Calculated properties

Formula & Symmetry & Case & Theory & Remark & Result & experiment \\
\hline
Sc3C2 & P-3m1 & at 15 GPa & r2SCAN & - & a-axis length 3.386 Å; cell parameter along the c axis 6.688 Å; mass per unit volume 3.972 g/cm3; avg. NN distance r$_{NN}$ 2.208 Å; shortest Sc nearest-neighbour distance 2.160 Å; longest Sc–X distance (X = first-shell neighbor) 2.400 Å & - \\
AlScCu2Se4 & I-42m & +1.5% (001) biaxial strain & r2SCAN & - & a-axis length 5.847 Å; cell parameter along the c axis 10.78 Å; mass per unit volume 4.642 g/cm3; avg. NN distance r$_{NN}$ 2.437 Å; shortest Sc nearest-neighbour distance 2.598 Å; longest Sc–X distance (X = first-shell neighbor) 2.598 Å & - \\
intermetallic Mg$_{2}$CdSc$_{6}$In$_{3}$ & C2/m & (100) plane strained biaxially by -1.2% & r2SCAN & - & a-axis length 10.75 Å; lattice constant b 6.409 Å; cell parameter along the c axis 7.675 Å; mass per unit volume 4.880 g/cm3; avg. NN distance r$_{NN}$ 3.093 Å; shortest Cd nearest-neighbour distance 3.074 Å & - \\
wolframite-type nickel molybdate & - & - & HSE06 & not the ground state & a-axis length 4.604 Å; lattice constant b 5.689 Å; cell parameter along the c axis 4.849 Å; mass per unit volume 5.718 g/cm3; avg. NN distance r$_{NN}$ 1.848 Å; β (conventional cell) 90.76 deg & - \\
Ti2ZnAl & P4/mmm & - & r2SCAN & - & a-axis length 2.795 Å; cell parameter along the c axis 7.984 Å; mass per unit volume 5.008 g/cm3; avg. NN distance r$_{NN}$ 2.794 Å & - \\
strontium copper oxide (SrCuO$_{2}$) & Cmmm & - & r2SCAN & - & a-axis length 5.523 Å; lattice constant b 5.525 Å; cell parameter along the c axis 3.449 Å; mass per unit volume 5.780 g/cm3; avg. NN distance r$_{NN}$ 2.116 Å; average distance between Sr and its 8 nearest neighbours 2.605 Å & SrCuO2 (Cmcm): density 5.32 g/cm³ (single crystal, X-ray density) \\
WAlO4 & Cmmm & -1.5% uniaxial strain along [001] & r2SCAN & - & a-axis length 6.346 Å; lattice constant b 6.675 Å; cell parameter along the c axis 2.785 Å; mass per unit volume 7.737 g/cm3; avg. NN distance r$_{NN}$ 1.893 Å; shortest O nearest-neighbour distance 1.882 Å & unstrained WAlO4 (C2/m): density 7.69 g/cm³ (single crystal) \\
calcium osmium oxide (Ca$_{2}$OsO$_{6}$) & P$\bar{3}$ & - & r2SCAN & - & a-axis length 5.351 Å; cell parameter along the c axis 4.238 Å; mass per unit volume 5.789 g/cm3; avg. NN distance r$_{NN}$ 1.958 Å; average distance between Ca and its 6 nearest neighbours 2.409 Å & - \\
Ga$_{3}$BP$_{3}$Sb & P3m1 & - & r2SCAN & - & a-axis length 3.801 Å; cell parameter along the c axis 12.75 Å; mass per unit volume 4.524 g/cm3; avg. NN distance r$_{NN}$ 2.311 Å & - \\
AgCu5 & P4/mmm & +0.75% uniaxial strain along [110] & r2SCAN & - & a-axis length 2.682 Å; cell parameter along the c axis 10.40 Å; mass per unit volume 9.448 g/cm3; avg. NN distance r$_{NN}$ 2.520 Å; shortest Cu nearest-neighbour distance 2.486 Å; longest Cu–X distance (X = first-shell neighbor) 2.737 Å & - \\
InHCl & I4/mmm & pressurized to 4 GPa & HSE06 & - & a-axis length 4.014 Å; mass per unit volume 4.107 g/cm3; longest Cl–X distance (X = first-shell neighbor) 3.001 Å & - \\
intermetallic Sc$_{2}$ZrPdPt$_{2}$ & C2/c & (001) plane strained biaxially by +2% & r2SCAN & - & a-axis length 5.646 Å; lattice constant b 15.41 Å; cell parameter along the c axis 5.456 Å; mass per unit volume 9.772 g/cm3; avg. NN distance r$_{NN}$ 2.756 Å; shortest Zr nearest-neighbour distance 2.728 Å & - \\
3R-tungsten disulfide & - & (0001) plane strained biaxially by +1.2% & rev-vdW-DF2 & - & a-axis length 3.212 Å; cell parameter along the c axis 18.41 Å; mass per unit volume 7.510 g/cm3; avg. NN distance r$_{NN}$ 2.425 Å; shortest W nearest-neighbour distance 2.425 Å; longest W–X distance (X = first-shell neighbor) 2.426 Å & unstrained WS2 (3R, R3m): a = 3.162, c = 18.35 Å, density 7.73 g/cm³ \\
aluminum bismuth oxide (AlBiO$_{4}$) & Cmmm & - & HSE06 & - & a-axis length 6.439 Å; lattice constant b 6.540 Å; cell parameter along the c axis 3.142 Å; mass per unit volume 7.529 g/cm3; avg. NN distance r$_{NN}$ 1.943 Å; average distance between Bi and its 6 nearest neighbours 2.074 Å & - \\
scandium indium aluminum nitride (Sc$_{3}$In$_{3}$Al$_{2}$N$_{8}$) & P2/m & - & r2SCAN & - & a-axis length 5.437 Å; lattice constant b 6.322 Å; cell parameter along the c axis 5.489 Å; mass per unit volume 6.026 g/cm3; avg. NN distance r$_{NN}$ 2.181 Å; β (conventional cell) 109.5 deg & - \\
magnesium zinc gallium oxide (MgZnGa$_{4}$O$_{8}$) & R3m & - & r2SCAN & - & a-axis length 5.878 Å; cell parameter along the c axis 14.34 Å; mass per unit volume 5.765 g/cm3; avg. NN distance r$_{NN}$ 1.932 Å & - \\
intermetallic Ag$_{2}$Cu$_{3}$Al$_{2}$ & C2/m & [001] axis strained uniaxially by -1% & r2SCAN & - & a-axis length 9.268 Å; lattice constant b 2.987 Å; cell parameter along the c axis 7.068 Å; mass per unit volume 7.830 g/cm3; avg. NN distance r$_{NN}$ 2.546 Å; shortest Al nearest-neighbour distance 2.535 Å & - \\
HgCd$_{3}$S$_{2}$Te$_{2}$ & P3m1 & - & r2SCAN & - & a-axis length 4.397 Å; cell parameter along the c axis 14.43 Å; mass per unit volume 5.892 g/cm3; avg. NN distance r$_{NN}$ 2.629 Å & - \\
cesium magnesium zinc arsenide (CsMg$_{2}$Zn$_{2}$As$_{3}$) & Pmmm & - & r2SCAN & - & a-axis length 4.211 Å; lattice constant b 4.411 Å; cell parameter along the c axis 10.78 Å; mass per unit volume 4.453 g/cm3; avg. NN distance r$_{NN}$ 2.713 Å & - \\
Al$_{2}$TeSe$_{4}$ & I4/m & - & r2SCAN & - & a-axis length 7.688 Å; cell parameter along the c axis 6.365 Å; mass per unit volume 4.392 g/cm3; avg. NN distance r$_{NN}$ 2.473 Å; shortest Te nearest-neighbour distance 2.840 Å; longest Te–X distance (X = first-shell neighbor) 2.840 Å & - \\
WOCl4 & I4 & - & r2SCAN+rVV10 & - & a-axis length 8.429 Å; cell parameter along the c axis 3.901 Å; mass per unit volume 4.093 g/cm3; avg. NN distance r$_{NN}$ 2.105 Å; shortest Cl nearest-neighbour distance 2.292 Å; longest Cl–X distance (X = first-shell neighbor) 2.292 Å & a = 8.48, c = 3.99 Å, density 3.95 g/cm³ (tetragonal) \\
2H-molybdenum ditelluride & - & - & r2SCAN+rVV10 & - & a-axis length 3.542 Å; cell parameter along the c axis 14.18 Å; mass per unit volume 7.569 g/cm3; avg. NN distance r$_{NN}$ 2.721 Å; shortest Mo nearest-neighbour distance 2.721 Å; longest Mo–X distance (X = first-shell neighbor) 2.721 Å & a = 3.517 Å (trigonal prismatic coordination), density 7.7 g/cm³ \\
intermetallic IrIn$_{6}$ & P4/mmm & (110) plane strained biaxially by -3% & r2SCAN & - & a-axis length 4.613 Å; cell parameter along the c axis 7.756 Å; mass per unit volume 8.888 g/cm3; avg. NN distance r$_{NN}$ 2.872 Å; shortest Ir nearest-neighbour distance 2.761 Å; longest Ir–X distance (X = first-shell neighbor) 2.761 Å & - \\
RbMgTlF4 & I4mm & -1.2% biaxial strain in the (001) plane & r2SCAN & - & a-axis length 3.982 Å; cell parameter along the c axis 14.20 Å; mass per unit volume 5.756 g/cm3; avg. NN distance r$_{NN}$ 2.225 Å; shortest Tl nearest-neighbour distance 2.817 Å; longest Tl–X distance (X = first-shell neighbor) 3.044 Å & - \\
HfW2O8 & P-3m1 & +1.6% biaxial strain in the (0001) plane & HSE06+D3 & - & a-axis length 5.937 Å; avg. NN distance r$_{NN}$ 1.793 Å; shortest W nearest-neighbour distance 1.717 Å; longest W–X distance (X = first-shell neighbor) 1.799 Å & - \\
yttrium disilicide & P6/mmm & [1$\bar{1}$00] axis strained uniaxially by +2.4% & r2SCAN & - & a-axis length 4.120 Å; cell parameter along the c axis 4.010 Å; mass per unit volume 4.217 g/cm3; avg. NN distance r$_{NN}$ 2.574 Å; shortest Y nearest-neighbour distance 3.047 Å; longest Y–X distance (X = first-shell neighbor) 3.158 Å & unstrained YSi2 (P6/mmm): a = 3.83, c = 4.14 Å (diffraction); unstrained YSi2 (hexagonal, P6/mmm): density 4.265 g/cm³ (X-ray) \\
GeSi$_{10}$C & P3m1 & - & r2SCAN & - & a-axis length 3.751 Å; cell parameter along the c axis 18.45 Å; mass per unit volume 2.699 g/cm3; avg. NN distance r$_{NN}$ 2.247 Å; shortest C nearest-neighbour distance 1.911 Å; longest C–X distance (X = first-shell neighbor) 1.911 Å & - \\
L21 TiCu$_{2}$Al & - & - & PBEsol & - & a-axis length 5.957 Å; mass per unit volume 6.344 g/cm3; avg. NN distance r$_{NN}$ 2.580 Å & a = 6.024 Å \\
Ba2BiSbO6 & C2/m & +3% uniaxial strain along [100] & r2SCAN & - & a-axis length 10.78 Å; lattice constant b 6.004 Å; cell parameter along the c axis 6.135 Å; mass per unit volume 7.314 g/cm3; avg. NN distance r$_{NN}$ 2.181 Å; shortest O nearest-neighbour distance 2.002 Å & - \\
intermetallic Zr$_{6}$AuAg & Pm$\bar{3}$ & - & r2SCAN & - & a-axis length 5.529 Å; mass per unit volume 8.371 g/cm3; avg. NN distance r$_{NN}$ 2.831 Å & - \\
intermetallic LaPt$_{4}$Al$_{3}$ & R$\bar{3}$m & - & r2SCAN & - & a-axis length 4.270 Å; cell parameter along the c axis 26.91 Å; mass per unit volume 11.72 g/cm3; avg. NN distance r$_{NN}$ 2.616 Å; shortest Al nearest-neighbour distance 2.504 Å; longest Al–X distance (X = first-shell neighbor) 2.710 Å & - \\
germanium dioxide & C2/m & - & r2SCAN & - & a-axis length 13.65 Å; lattice constant b 2.869 Å; cell parameter along the c axis 4.494 Å; mass per unit volume 5.929 g/cm3; avg. NN distance r$_{NN}$ 1.886 Å; β (conventional cell) 92.56 deg & GeO2 (tetragonal, P42/mnm): density 6.239 g/cm³ (298 K) \\